Computed values

At the DFT-r2SCAN level, Pd6Cu3In (space group P2_1/m, No. 11) shows a resistivity times mean free path along worst axis of 23.5 ×10⁻¹⁶ Ω m².
According to r2SCAN+rVV10, SrSbAs (space group P2_1/m, No. 11) has an absorption of a small sphere in water (400 to 700 nm) of 18 μm²/μm³ and an absorption of a small sphere in water (700 to 1350 nm) of 3.5 μm²/μm³.
According to DFT-r2SCAN, Ac6SbO12 (space group R-3, No. 148) has a net magnetic moment of 0.1 μB/atom.
According to DFT-r2SCAN, Hf2TiNi2Pd2P4 (space group Pm, No. 6) has an interband ε2 (0.5 eV) of 20, an interband ε2 (0.75 eV) of 22, an interband ε2 (1 eV) of 37, an interband ε2 (1.25 eV) of 27, an interband ε2 (1.5 eV) of 26 and an interband ε2 (2 eV) of 23.
At the r2SCAN+rVV10 shifted to the HSE06 gap level, ordered CdTe0.5Se0.5 (space group P3m1, No. 156) shows a computed onset above band gap of 0.10 eV, an onset of direct absorption at 10 per μm of 3.00 eV, a direct absorption at 589 nm of 3.8 per μm and an efficiency of an ideal solar cell 0.5 μm thick by direct absorption of 28.0 %.
At the DFT-r2SCAN level, Hf4AuGaN2 (space group P-6m2, No. 187) shows a states at the Fermi level of 0.31 per eV per atom.
At the r2SCAN+rVV10 shifted to the HSE06 gap level, C10H8ClN (space group Pca21) shows an onset of direct absorption at 1 per μm of 3.84 eV, a computed onset above band gap of 0.00 eV, an onset of direct absorption at 10 per μm of 3.89 eV, a direct absorption at 589 nm of 0.00 per μm and an efficiency of an ideal solar cell 0.5 μm thick by direct absorption of 0.2 %.
At the DFT-r2SCAN level, Pt3Ga2Ge (space group P2_1/m, No. 11) shows an electrons per atom (filled shells, Pt 5d) of 9.0, a band centre from the Fermi level (filled shells, Pt 5d) of -3.93 eV, an electrons per atom (filled shells, Ga 4s) of 1.2, a band centre from the Fermi level (filled shells, Ga 4s) of -7.12 eV, an electrons per atom (filled shells, Ga 4p) of 2.1 and a band centre from the Fermi level (filled shells, Ga 4p) of -4.41 eV.
At the DFT-r2SCAN level, WMn8Ru3 (space group P3m1, No. 156) shows a volume of 13 Å³/atom.
At the r2SCAN+rVV10 level, C10H9BrO5 (space group P-1, No. 2) shows a shear modulus of 4.8 GPa, a Young's modulus of 12.8 GPa, a Poisson ratio of 0.34, a density of 2.00 g/cm³, a hydrostatic bulk modulus of 12.6 GPa and a universal anisotropy index of 5.0.
According to r2SCAN+rVV10, Ba2AuBi2 (space group C2/m) has an absorption of a small sphere in water (400 to 700 nm) of 15 μm²/μm³ and an absorption of a small sphere in water (700 to 1350 nm) of 3.5 μm²/μm³.
At the DFT-r2SCAN level, HgZn(AsO4)(OH) (space group Pnma, No. 62) shows a volume of 12 Å³/atom. As measured, it has a volume of 11.56 Å³/atom (295 K, diffraction).
At the DFT-r2SCAN level, BaNiUS3 (space group Cmcm, No. 63) shows an electron density of states mass of 3.3 m_e, an effective density of conduction states at 300 K of 1.5e+20 per cm³, a distance to the next conduction band of its spin of 0.00 eV, a distance to the conduction bottom of the other spin of 0.23 eV, a hole mass of 1.8 m_e and a hole density of states mass of 1.6 m_e.
At the r2SCAN+rVV10 level, tin antimonide (SnSb) (space group Cmcm, No. 63) shows a plasma frequency of 7.07 eV, a rms Fermi velocity of 12.6 ×10⁵ m/s, a resistivity times mean free path of 13.1 ×10⁻¹⁶ Ω m², a lowest plasma frequency of 2.58 eV, a highest plasma frequency of 8.99 eV and a resistivity times mean free path along best axis of 9.17 ×10⁻¹⁶ Ω m².
According to DFT-r2SCAN, Mo12NiAl3 (space group Pmmm) has a plasma frequency of 2.78 eV, a rms Fermi velocity of 3.00 ×10⁵ m/s, a resistivity times mean free path of 20.6 ×10⁻¹⁶ Ω m², a lowest plasma frequency of 1.87 eV, a highest plasma frequency of 3.14 eV and a resistivity times mean free path along best axis of 16.4 ×10⁻¹⁶ Ω m².
According to r2SCAN+rVV10, CsPb2ScBr8 (space group P-1, No. 2) has a formation energy of -1.5 eV/atom.